PBEsol gives body-centered cubic Na (biaxial ε_∥ = +0.5%, (110) plane) a phonon-limited resistivity at 300 K of 3.7 μΩ cm. When unstrained Na (bcc, Im-3m) is measured, the resistivity is 4.7 μΩ cm (293 K).

r²SCAN predicts that B2 CuPd in #221 has a phonon-limited resistivity at 300 K of 3.7 μΩ cm. Experiment gives it a resistivity of 5.48 μΩ cm (polycrystal, 295 K, resistometry).

PBEsol gives Mo2AsSb in #187 a phonon-limited resistivity at 300 K of 21.3 μΩ cm.

r²SCAN gives gamma TiAl a phonon-limited resistivity at 300 K of 17.1 μΩ cm. In the lab, TiAl (phase not stated) shows a resistivity of 48.5 μΩ cm (fused sample).

PBEsol predicts that HfTiSi2 in #123 has a phonon-limited resistivity at 300 K of 55.6 μΩ cm.

r²SCAN gives AlB2-type YB2 (-1% uniaxial deformation along [11-20]) a phonon-limited resistivity at 300 K of 14.3 μΩ cm. Experimentally, unstrained YB2 (P6/mmm) has a resistivity of 39 μΩ cm (298 K).

PBEsol gives SrSi in #63 a phonon-limited resistivity at 300 K of 38.2 μΩ cm.

r²SCAN gives Mo3Ni in #221 a phonon-limited resistivity at 300 K of 12.4 μΩ cm.

PBEsol predicts that TaNbC in #156 (lattice fixed to that of TaNbN) has a phonon-limited resistivity at 300 K of 23.7 μΩ cm.

PBEsol gives Zr2TiN3 in P-3m1 a phonon-limited resistivity at 300 K of 16.6 μΩ cm.

PBEsol predicts that CuAl3 in #65 has a phonon-limited resistivity at 300 K of 4.8 μΩ cm.

PBEsol gives Ta in Im-3m (+1% biaxial strain in the (001) plane) (remark: doubtful) a phonon-limited resistivity at 300 K of 13.0 μΩ cm. Experimentally, unstrained Ta (bcc, Im-3m) has a resistivity of 12.4 μΩ cm (293 K).